First-principles data

PBEsol+SOC gives a (10-10) slab of Ni3MnMg2 (P63/mmc) (film thickness 4.2 Å) a net magnetic moment of 0.72 μB per atom.
r2SCAN+rVV10 predicts that Pb_{In} in HfIn2SiO7 (Cm) (1/6 substitution) has a net spin moment of the cell of 1 μB and a largest spin moment on one atom of 0.259 μB.
r²SCAN predicts that a (11-20) slab of PtMnGe (P-6m2) (film thickness 4.2 Å) has a calculated band gap of 0.00 eV.
HSE03 predicts that a (11-20) slab of HgCdTe2 (P3m1) (film thickness 4.6 Å) has an electron affinity of 3.29 eV.
r²SCAN predicts that Re_{Ge} in α-GeTe (R3m) (1/27 substitution) has a substitution energy of 2.71 eV.
r2SCAN+D3(BJ) gives a (11-20) slab of Ru2CaO6 (P-31m) (film thickness 7.8 Å) a surface energy of 1.08 J/m².
SevenNet-l3i5 (machine-learned potential) gives MgNi4Ga3 (R-3m) a bulk modulus of 137 GPa.
N12-SX gives Sb_{In} in delafossite InCuO2 (1/7 substitution) a calculated widest gap near the Fermi level of 2.268 eV and a calculated gap between filled and empty levels of 2.268 eV.
r²SCAN predicts that V_{Zn}^{×} (site 4 of 4) in Zn8Hf3Sc (P3m1) (supercell size: 36 atoms) has a density of states within about 0.4 eV of the Fermi level of 0.830 states/eV per atom.
N12 gives PdIrHf2 (Cmcm) (remark: doubtful: it includes the strain energy of another functional's geometry) a formation energy of -0.81 eV per atom.
PBEsol+DMFT gives V (Im-3m) a largest lasting moment of a d shell in the paramagnet of 0.339 μB, a largest instantaneous moment of a d shell of 1.931 μB and a mass enhancement of the quasiparticles of 1.349.
r2SCAN+D3(BJ) gives S_{Br} in ScIBr (P21/m) (1/8 substitution) a substitution energy of -0.91 eV.
r2SCAN+SOC predicts that the (110) surface of Mg3Pd2In (P4/mmm) (4.4 Å film) has a surface energy of 1.03 J/m².
SCAN+rVV10 gives CsAsH2 (Cm) (remark: doubtful: it includes the strain energy of another functional's geometry) a formation energy of -0.30 eV per atom.
LDA gives TaZrS2Te2 (P3m1) a density of states within about 0.4 eV of the Fermi level of 0.491 states/eV per atom.
HISS predicts that Br_{S} (3-fold site) in Chevrel-phase Mo6SrS8 (1/16 substitution) has a density of states within about 0.4 eV of the Fermi level of 0.308 states/eV per atom.
BEEF-vdW predicts that Co4ScSb2 (P42/mnm) (remark: doubtful: it includes the strain energy of another functional's geometry) has a formation energy of -0.15 eV per atom.
r²SCAN gives V_{Pt}^{×} (next to 4 Pt and 8 Rh) in Pt3Rh2 (I4/mmm) (45-atom cell, Rh-rich growth conditions) a formation energy of 1.14 eV.
LDA predicts that Sn2Pb3SSe4 (I4/mmm) (remark: doubtful: it includes the strain energy of another functional's geometry) has a formation energy of -0.50 eV per atom.
r2SCAN+D3(BJ)-ATM predicts that the (110) surface of NbMo3 (Fm-3m) (8.9 Å film) has a work function of 4.53 eV.
r²SCAN predicts that a (10-10) slab of NiRhP (P-62m) (film thickness 10.2 Å) has a work function of 4.95 eV.
HSE06 gives a (100) slab of In2PtSc (I4/mmm) (film thickness 9.0 Å) a calculated band gap of 0.00 eV.
When AlWO4 (C2/m) is measured, the volume is 9.78 Å³/atom (diffraction). PBEsol gives AlWO4 (Cmmm) a volume of 9.9 Å³ per atom.
PBEsol gives Mg2Cd8SeSTe8 (P1) a volume of 32.3 Å³ per atom.
HSE06 gives Ga5AlN6 (Pmm2) a calculated widest gap near the Fermi level of 3.308 eV and a calculated gap between filled and empty levels of 3.308 eV.
LDA predicts that Co2Se2BrCl (P-1) has a hole mass (harmonic mean over directions) of 1.832 m_e.
vdW-DF-cx gives In substituting for Cd (site 4 of 4) in Cd2ZnS2Te (P3m1) (6.25% In) (remark: doubtful: the moment doesn't fit the electron count, so bands are partly filled on this k-mesh) a net spin moment of the cell of 0.612 μB and a largest spin moment on one atom of 0.170 μB.
r²SCAN gives the (11-20) surface of Li2S (P63/mmc) (3.9 Å film) a distance between the film's outermost nuclei of 1.769 Å.
vdW-DF-cx gives a (010) slab of SnRh6Mg5 (Cmmm) (film thickness 19.7 Å) a work function of 4.43 eV.
HSE06 gives the (11-20) surface of InTeS2 (R-3m) (13.2 Å film) a calculated band gap of 0.00 eV.
r2SCAN+rVV10 gives Ge3Bi10Se2Te21 (Cm) (middle pair) a shortest distance between the two Se atoms of 5.999 Å.
r2SCAN+SOC predicts that Cd_{Zn} in Zn3Pd2PtMg3 (P-62m) (1/9 substitution) has a density of states within about 0.4 eV of the Fermi level of 0.327 states/eV per atom.